DFT results

compound, symmetry, case, measured, method, remark, top optical phonon [cm-1]
Ge7Si, R3m, -, -, r2SCAN, without LO-TO splitting, 398
yttrium scandium aluminum nitride (Y3Sc2AlN6), "Cmmm, #65", -, -, r2SCAN, without LO-TO splitting, 599
lead telluride (PbTe), "P6_3/mmc, #194", under biaxial strain of +1.2% in the (11-20) plane, "unstrained PbTe (rocksalt, Fm-3m): highest zone-centre phonon = 25.81 cm⁻¹ (single crystal, 100 K, inelastic neutron scattering)", rev-vdW-DF2, without LO-TO splitting, 101
cinnabar (HgS), P3221, +1.5% shear strain between [0001] and [1-100], unstrained HgS (P3121): highest zone-centre phonon = 342 cm⁻¹ (Raman and infrared spectroscopy), SevenNet-l3i5+D3(BJ) (machine-learned potential), without LO-TO splitting, 327